| crystal | space group | system | theory | remark | result | experiment |
|---|---|---|---|---|---|---|
| trigonal ordered Ga₀.₆₂₅Al₀.₃₇₅Se | P3m1, No. 156 | - | PBEsol+D3(BJ) | - | calculated smallest direct gap 1.194 eV | - |
| cubic perovskite BaNbO₃ | - | at p = 6 GPa | DFT-PBE | - | volume 14 Å³ per atom | BaNbO3 (Pm-3m) at ambient pressure: volume 13.18 Å³/atom (diffraction) |
| hexagonal ordered Na₀.₅Li₀.₅S | P6₃/mmc, No. 194 | - | DFT-PBEsol | - | lowest optical phonon at the zone centre (negative if imaginary) -46.46 cm⁻¹ | - |
| tetragonal V₃PtZn₈ | P4/mmm, No. 123 | - | DFT-r2SCAN | not the ground state | magnetic moment 0.4 μB per atom | - |
| hexagonal WN | P-6m2, No. 187 | biaxially strained by -1% in the (11-20) plane | SCAN | - | volume 10 Å³ per atom | unstrained WN (P-6m2): volume 10.23 Å³/atom (diffraction) |
| cubic Cr₄Ir₇Sn₆ | Im-3m, No. 229 | - | DFT-PBE | - | magnetic moment 0.8 μB per atom | - |
| hexagonal SrGa₂ | P6/mmm, No. 191 | +1.6% [1-100] uniaxial strain | PET-OMAD-S (machine-learned potential) | - | lowest optical phonon at the zone centre (negative if imaginary) 78.96 cm⁻¹ | - |
| K6NCl3 | Fm-3m | - | DFT-PBEsol | - | lowest optical phonon at the zone centre (negative if imaginary) -65.17 cm⁻¹ | - |